Computed values

Task: estimate the PBEsol result for Al5B2P2As5 (R3m) (remark: doubtful: the gap is so narrow that the bands may be inverted).
Answer: hole mass (harmonic mean over directions) 0.287 m_e

Q: What does r2SCAN give for Al3In3Sb2As4 (P3m1)?
A: The electron effective mass is 0.06 m_e.

Task: estimate the SevenNet-0 (machine-learned potential) result for Al2Ru2Ce2C (C2/m) (-1.5% uniaxial strain along [100], other dimensions held).
Answer: energy relative to the unstrained cell 1.512 meV/atom and uniaxial stress, positive in tension -1.693 GPa

Task: estimate the MN12-SX result for Ba3GeO (Pm-3m).
Answer: calculated band gap 0.00 eV
Experiment gives Ba3GeO (orthorhombic inverse perovskite, Pnma) a band gap of 0.58 eV (ceramic, 300 K, diffuse reflectance).

Task: estimate the PET-OMAD-S (machine-learned potential) result for TiAg2SSe2 (Cmc21).
Answer: lowest optical phonon at the zone centre (negative if imaginary) 31.28 cm⁻¹

Task: estimate the PET-OMat-S (machine-learned potential) result for SnAuPd2 (P4/mmm).
Answer: shear modulus (Hill average) 29.44 GPa, Young's modulus (Hill average) 82.29 GPa, elastic constant C11 162.5 GPa, elastic constant C12 109.6 GPa, elastic constant C13 126.8 GPa and elastic constant C33 157.8 GPa

Q: What does HSE06 give for Ir2Ti4Si3Ge (Imma)?
A: The calculated band gap is 0.00 eV.

Task: estimate the HSE06@PBE result for a 2D sheet of GaIn3Te4.
Answer: electron affinity 3.79 eV

Q: What does CHGNet 0.3.0 (machine-learned potential) give for InPd2Y2 (P4/mbm)?
A: The volume is 22.5 Å³/atom.

Task: estimate the BEEF-vdW result for Mo4WGe3 (I4/mcm).
Answer: density of states within about 0.4 eV of the Fermi level 0.707 states/eV per atom

Task: estimate the GAM result for RaO (Fm-3m).
Answer: volume 24.8 Å³/atom

Q: What does PET-OMat-S (machine-learned potential) give for Cu2SiSe3 (Cc) (-2.4% biaxial strain in the (010) plane)?
A: The volume is 20.6 Å³/atom.

Task: estimate the r²SCAN+rVV10 result for C5FeS5 (C2/c).
Answer: density 1.857 g/cm³, mean distance to the nearest neighbour 1.564 Å, lattice constant a 13.31 Å, lattice constant b 7.455 Å, lattice constant c 10.70 Å and β of the conventional cell 111.5 °

Task: estimate the HSE06 result for TiMoNi2Al4 (Pmm2).
Answer: calculated band gap 0.00 eV

Q: What does HSE06 give for SrZrN2 (I-42d) (at 4.5 GPa)?
A: The electron effective mass is 0.59 m_e.

Q: What does MACE-MPA-0 (machine-learned potential) give for Pt2Ni2CoRh (Cm)?
A: The shear modulus (Hill average) is 76.46 GPa, the Young's modulus (Hill average) is 205.4 GPa, the Poisson's ratio (Hill average) is 0.343, the longitudinal speed of sound in a polycrystal is 4.808 km/s, the transverse speed of sound in a polycrystal is 2.348 km/s and the elastic Debye temperature is 331.0 K.

Q: What does PET-MAD-S 1.6 (machine-learned potential) give for GaNi3 (I4/mmm) (+0.75% uniaxial strain along [110])?
A: The volume is 11.1 Å³/atom.

Q: What does r2SCAN give for Ga3Al3Zn2Fe (P-62m)?
A: The formation energy is 0.04 eV/atom.

Q: What does PET-OMat-S (machine-learned potential) give for Cu6IrNi (P4/mmm)?
A: The shear modulus (Hill average) is 52.09 GPa, the Young's modulus (Hill average) is 142.0 GPa, the elastic constant C11 is 277.7 GPa, the elastic constant C12 is 86.16 GPa, the elastic constant C13 is 159.5 GPa and the elastic constant C33 is 188.0 GPa.

Q: What does r2SCAN give for AlPtMnNb (F-43m)?
A: The formation energy is -0.41 eV/atom.

Task: estimate the CHGNet 0.3.0 (machine-learned potential) result for Ti2WZr2C5 (R-3m).
Answer: volume 11.4 Å³/atom

Task: estimate the HISS result for MnFeNi4Ga2 (P4/mmm) (remark: doubtful: it relaxed to a cell whose proportions differ from the given one's by over 8%).
Answer: volume 12.1 Å³/atom

Task: estimate the MS2 result for β-niobium hemicarbide (+2.25% shear strain between [11-20] and [1-100]).
Answer: density of states within about 0.2 eV of the Fermi level 0.421 states/eV per atom

Task: estimate the rev-vdW-DF2 result for LiH3NI (P21).
Answer: calculated band gap 3.98 eV

Task: estimate the PET-OMat-S (machine-learned potential) result for ZnRh2Hf2 (P4/mbm) (remark: without LO-TO splitting).
Answer: highest zone-center phonon 199 cm-1

Q: What does r²SCAN+D3(BJ) give for Sb2As2Te3 (Pm)?
A: The density of states within about 0.4 eV of the Fermi level is 0.164 states/eV per atom.

Task: estimate the r2SCAN result for ZnCd2S2Se (P3m1) (at 3 GPa).
Answer: hole mass (harmonic mean over directions) 0.369 m_e

Task: estimate the PBEsol result for NbO2 (niobium(IV) oxide) (P21/c).
Answer: calculated band gap 0.00 eV
In the lab, NbO2 (I41/a) shows a band gap of 0.88 eV.

Task: estimate the PBEsol result for In4Ag3Ni5 (P3m1) (+4.5% uniaxial strain along [11-20], other dimensions held) (remark: doubtful).
Answer: energy relative to the unstrained cell 17.50 meV/atom

Task: estimate the vdW-DF3-opt1 result for PbBaBr (R-3m).
Answer: bulk modulus 31 GPa

Task: estimate the PBEsol+DMFT result for CoNi2Cd (P4/mmm).
Answer: largest lasting moment of a d shell in the paramagnet 1.367 μB, largest instantaneous moment of a d shell 1.768 μB and mass enhancement of the quasiparticles 3.630

Task: estimate the PBEsol result for InHgAs (C2/m) (+2.4% uniaxial strain along [001]).
Answer: lattice constant a 5.848 Å, lattice constant b 5.710 Å, lattice constant c 9.088 Å, density 9.168 g/cm³, mean distance to the nearest neighbour 2.783 Å and shortest distance from As to its first shell of neighbours 2.585 Å